DFT results

| crystal | space group | case | functional | remark | total magnetic moment per atom [Bohr magnetons per atom] | expt. |
|---|---|---|---|---|---|---|
| CoNbO3 | R-3 | - | r2SCAN meta-GGA | - | 0.00 | - |
| Co4Rh | I4/m | +2% biaxial strain in the (001) plane | DFT (PBEsol) | - | 1.51 | - |
| cubic Al2 Co1 Ir1 | Fm$\bar{3}$m | on the lattice of IrRhAl2 | PBEsol+SOC | - | 0.05 | - |
| hexagonal Ba1 Li2 Ni3 | P6/mmm | on the lattice of BaNi3Zn2 | rev-vdW-DF2 | - | 0.00 | - |
| tetragonal Fe1 Ge1 K2 Te4 | I$\bar{4}$2m | - | DFT (PBEsol) | - | 0.50 | - |
| hexagonal Mn$_3$Ge | - | -2.25% uniaxial strain along [0001], other dimensions held | OFR2 | - | 2.34 | unstrained Mn3Ge (D0_22, I4/mmm): saturation moment per atom = 0.23 μB (298 K, composition Mn3.4Ge) |
| LiRh2NiC | P4/mmm | on the lattice of MgRh2NiC | rev-vdW-DF2 | - | 0.00 | - |
| trigonal Fe5 In1 | P$\bar{3}$m1 | - | SOGGA11 | - | 1.98 | - |
| trigonal Mn1 Te4 Ti1 | P$\bar{3}$m1 | +2.25% shear strain between [11-20] and [0001] | HSE06 hybrid DFT | - | 0.52 | - |
| tetragonal Co2 Ni1 Ti1 | P4/mmm | - | DFT (PBEsol) | - | 0.42 | - |
| cubic Al1 Co1 Nb1 Ni1 | F$\bar{4}$3m | +2% uniaxial strain along [111] | r2SCAN meta-GGA | - | 0.41 | - |
| tetragonal Ba1 Ge1 Mn1 | P4/nmm | at 4 GPa | DFT (PBEsol) | - | 0.77 | - |
| Fe2Ni2In | R-3m | - | DFT (PBEsol) | - | 1.20 | - |
| cubic Co1 Pt3 | Pm$\bar{3}$m | -3% biaxial strain in the (001) plane | r2SCAN+rVV10 | - | 0.75 | unstrained Co0.25Pt0.75 (Pm-3m): saturation moment per atom = 0.7 μB |
| orthorhombic Ag4 Ti1 Y1 | Cmmm | - | optB88-vdW | - | 0.17 | - |
| MnPd5 | Cmmm | - | r2SCAN+rVV10 | - | 0.93 | - |
| tetragonal Au1 Co2 Cu1 | P4/mmm | - | HSE06 hybrid DFT | - | 1.06 | - |
| full-Heusler FeCo$_2$Ga | - | +0.8% biaxial strain in the (001) plane | DFT (PBEsol) | - | 1.25 | unstrained FeCo2Ga (Fm-3m): saturation moment per atom = 1.292 μB |
| orthorhombic Fe1 Ga1 In1 Mn1 | Pmmm | -3% biaxial strain in the (010) plane | DFT (PBEsol) | doubtful: it relaxed to a cell whose proportions differ from the given one's by over 8% | 1.15 | - |
| hexagonal In1 Ni3 | P6$_3$/mmc | +4.5% biaxial strain in the (11-20) plane, other dimensions held | N12 | - | 0.09 | - |
| orthorhombic Fe1 Ir5 | Cmmm | +2.4% uniaxial strain along [100] | TPSS | - | 0.00 | - |
| L12 Ni$_3$Co | - | - | SOGGA | - | 0.90 | Co0.25Ni0.75 (alloy, fcc, Fm-3m): saturation moment per atom = 0.876 μB (298 K) |
| tetragonal Ni4 Pt1 | I4/m | -3% uniaxial strain along [110] | r2SCAN meta-GGA | - | 0.69 | - |
| TaMoS3Te | P3m1 | +2% biaxial strain in the (0001) plane, other dimensions held | rVV10 | doubtful: two programs disagree under rVV10 | 0.10 | - |
| monoclinic C2 Fe1 N2 S2 | C2/m | - | r2SCAN+rVV10+SOC | not the ground state | 0.57 | - |
| FeRh2In | P4/mmm | -1.5% uniaxial strain along [100] | AM05 | - | 1.07 | - |
| monoclinic As3 Cd1 Fe1 Sb1 Sn2 | Cm | - | MS1 | not the ground state | 0.48 | - |
| BaIrSiO6 | P312 | - | LAK | - | 0.33 | - |
| CsErS2 | R-3m | - | PBEsol+SOC | - | 0.71 | - |
| rhombohedral Ga3 Mn1 Ni4 | R$\bar{3}$m | - | HSE03 | - | 0.61 | - |
| RhCo5 | P4/mmm | - | DFT (PBEsol) | - | 1.46 | - |
| trigonal Mo1 S2 Se4 Sn2 | P$\bar{3}$m1 | - | r2SCAN+rVV10 | doubtful: two programs disagree under rVV10 | 0.22 | - |